DFT results

Q: What does DFT (PBEsol) give for ordered Ga0.5Al0.5P0.5As0.5 (space group R3m) (ε_biax = -1% in the (11-20) plane) (remark: doubtful)?
A: The static dielectric constant is 12.

Task: estimate the r2SCAN meta-GGA result for Pb3Zr2TiO9 (space group Amm2) (ε_biax = -1.5% in the (100) plane).
Answer: hole mass (harmonic mean over directions) 0.589 m_e, energy relative to the unstrained cell 4.357 meV/atom and mean in-plane stress, positive in tension -3.513 GPa

Task: estimate the PET-OMat-S (machine-learned potential) result for Cd3SSeTe (space group Cm) (Cm configuration, 57% heteroatomic pairs).
Answer: energy relative to the Cm order with 71% unlike pairs 1.635 meV/atom

Q: What does r2SCAN meta-GGA give for ordered In0.5Al0.5N (space group P3m1) (with the lattice vectors of GaAlN2)?
A: The calculated smallest direct gap is 1.992 eV.
In experiments on In0.5Al0.5N (alloy, wurtzite, P63mc), the optical gap is 2.56 eV (film, sputtered on sapphire, degenerate n-type 10^20-10^21 cm-3, Burstein-Moss shifted).

Q: What does DFT (PBE) give for TaVSe5 (space group Pmm2) (remark: doubtful: the gap is so narrow that the bands may be inverted)?
A: The electron effective mass is 0.74 m_e.

Q: What does PET-OMAD-S+D3(BJ) (machine-learned potential) give for GaSbSe2Te (space group R3m)?
A: The lowest optical phonon at the zone centre (negative if imaginary) is 60.28 cm⁻¹.

Q: What does DFT (PBEsol) give for ordered AlP0.25As0.75 (space group P-43m) (+1% uniaxial deformation along [001]) (remark: without LO-TO splitting)?
A: The highest zone-center phonon is 394 cm-1.

Q: What does PBE+D3(BJ) give for SnO (tin(II) oxide) (space group Cmc21)?
A: The volume is 18 Å³/atom.
Experiment gives it a volume of 19.88 Å³/atom (diffraction).

Task: estimate the HSE06@PBE result for ordered Sn0.25Si0.75O2 (space group C2) ((001) in-plane biaxial strain of -3.6%, no out-of-plane cell relaxation).
Answer: calculated band gap 5.3 eV

Q: What does DFT (PBEsol) give for CsMoO3 (space group Pm-3m) (remark: doubtful)?
A: The formation energy is -1.9 eV/atom.

Task: estimate the rev-vdW-DF2 result for orthorhombic germanium(II) sulfide (space group Pnma).
Answer: longest distance from Ge to its first shell of neighbours 2.467 Å

Task: estimate the DFT (PBE) result for ordered Mg0.5Zn0.5O (space group Cm) (+4.5% uniaxial deformation along [010]).
Answer: lattice constant a 10.81 Å, lattice constant b 3.421 Å, lattice constant c 11.00 Å, density 4.075 g/cm³, mean distance to the nearest neighbour 1.996 Å and shortest distance from O to its first shell of neighbours 1.987 Å

Q: What does DFT (PBE) give for TiSi3O8 (space group C2/m) (ε_biax = +0.75% in the (010) plane)?
A: The longest distance from Ti to its first shell of neighbours is 2.001 Å and the strain normal to the (010) plane is -0.429 %.

Q: What does DFT (PBEsol) give for RuCoAl2 (space group I4/mmm) (+1% uniaxial strain along [100])?
A: The lattice constant c is 11.64 Å, the density is 7.190 g/cm³, the mean distance to the nearest neighbour is 2.510 Å, the shortest distance from Co to its first shell of neighbours is 2.509 Å, the longest distance from Co to its first shell of neighbours is 2.539 Å and the mean transverse strain is -0.240 %.

Task: estimate the SevenNet-0+D3(BJ) (machine-learned potential) result for Cu2Nb4O11 (space group C2/m) (remark: without LO-TO splitting).
Answer: highest zone-center phonon 844 cm-1

Q: What does DFT (PBEsol) give for ordered YTa0.5Nb0.5O4 (space group P2)?
A: The density is 6.652 g/cm³, the mean distance to the nearest neighbour is 1.973 Å, the lattice constant a is 5.098 Å, the lattice constant b is 5.406 Å, the lattice constant c is 5.283 Å and the β of the conventional cell is 96.48 °.